{"compound": "ordered Al₀.₂₅In₀.₇₅N", "space_group": "#215", "method": "DFT (LDA)", "electron band mass [mₑ]": 0.08}
{"compound": "MnGe4Se2Te3", "space_group": "I4mm", "method": "DFT-PBE", "total magnetic moment per atom [Bohr magnetons per atom]": 0.49}
{"compound": "ZnPbSSe", "space_group": "#160", "method": "DFT-PBE", "remark": "doubtful", "orientationally averaged effective hole mass (harmonic average) [mₑ]": 0.683}
{"compound": "cubic perovskite lead metastannate", "method": "TPSS", "incompressibility [GPa]": 165}
{"compound": "MnFe2Ni3", "space_group": "P4/mmm", "system": "-0.5% biaxial strain in the (001) plane", "method": "rSCAN", "DOS within ~0.2 eV of EF [states/eV per atom]": 0.550, "degree of spin polarisation around EF [%]": -41.73, "maximum site-projected spin moment [Bohr magnetons]": 3.392}
{"compound": "ZrWN2", "space_group": "P-3m1", "method": "MS2", "DOS within ~0.2 eV of EF [states/eV per atom]": 0.267, "average electron speed at the Fermi level [10⁵ m/s]": 4.001}
{"compound": "paraguanajuatite (bismuth(III) selenide)", "system": "+3% equibiaxial strain in (0001)", "method": "DFT (LDA)", "mean atomic volume [Å³/atom]": 28.0, "expt.": "unstrained Bi2Se3 (R-3m): volume 28.38 Å³/atom (diffraction)"}
{"compound": "Ti₃WO₈", "space_group": "#12", "system": "+1% equibiaxial strain in (001)", "method": "DFT-r2SCAN", "maximum site-projected spin moment [Bohr magnetons]": 0.969, "energy relative to the unstrained structure [meV per atom]": 1.595, "half-trace of the in-plane stress tensor (compression negative) [GPa]": 2.859}